Calculated properties

With r2SCAN+D3(BJ), we obtain for InPS<sub>4</sub> [I222] a density of 2.990 g/cm³, a mean distance to the nearest neighbour of 2.127 Å, a lattice constant a of 5.813 Å, a lattice constant b of 6.143 Å, a lattice constant c of 8.524 Å and a mean distance from the In site to its 4 nearest neighbours of 2.476 Å. Experiment gives InPS4 (tetragonal, I-4) a density of 3.16 g/cm³.
With r2SCAN, we obtain for CsSrBiBr<sub>6</sub> [P312] an electron effective mass of 1.13 m_e.
With PBEsol+D3(BJ), we obtain for BiF3 [Cmcm] a volume of 13.2 Å³/atom. In the lab, BiF3 (Fm-3m) shows a volume of 12.09 Å³/atom (295 K, diffraction).
With r2SCAN-L, we obtain for Ca<sub>2</sub>Pt<sub>5</sub>AuAl<sub>4</sub> [Cmmm] (ε_[001] = +1.5%, uniaxial) a uniaxial stress, positive in tension of 3.089 GPa.